Mg1 Pt6 Ti1 in #225
functional: r²SCAN
atomic volume: 15.1 A^3/atom

As1 Rh2 Sn1 in #14
functional: r2SCAN+rVV10
atomic volume: 16.7 A^3/atom

Dy2 Ge6 Ni1 in #64
functional: r²SCAN
atomic volume: 18.8 A^3/atom

ScAs (scandium monoarsenide) in #194
functional: PBEsol
atomic volume: 20.1 A^3/atom
experiment: ScAs (Fm-3m): volume = 20.39 Å³/atom (diffraction)

U(HPO<sub>3</sub>)<sub>2</sub> (uranium(IV) phosphite) in #164
functional: r2SCAN+rVV10
atomic volume: 13.6 A^3/atom

N3 Ta1 Zn2 in #36
functional: HSE06
atomic volume: 12.7 A^3/atom

Y5Si4 in P21/c
functional: r²SCAN
atomic volume: 23.5 A^3/atom

Ag1 Cu1 O4 Sn1 Zn1 in #82
functional: r2SCAN+rVV10
atomic volume: 13.7 A^3/atom

Ir5Sn4I2 in P-3m1
functional: r²SCAN
atomic volume: 22.8 A^3/atom

Hf6BiN2 in C2221
functional: r²SCAN
atomic volume: 17.8 A^3/atom

Ge1 Mn2 Te1 in #46
functional: r²SCAN
atomic volume: 22.8 A^3/atom

Mg17 O32 Ti7 in #5
functional: r²SCAN
atomic volume: 10.8 A^3/atom

C1 Sb1 Ti2 in #166
functional: r²SCAN
atomic volume: 15.2 A^3/atom

Sn(IO<sub>3</sub>)<sub>4</sub> (stannic iodate) in #2
functional: r2SCAN+rVV10
atomic volume: 15.3 A^3/atom
experiment: volume = 15.65 Å³/atom (296 K, diffraction)

Y5AgSe8 in C2/m
functional: r²SCAN
atomic volume: 27.4 A^3/atom

CaNiAs in Pnma
functional: r²SCAN
atomic volume: 17.6 A^3/atom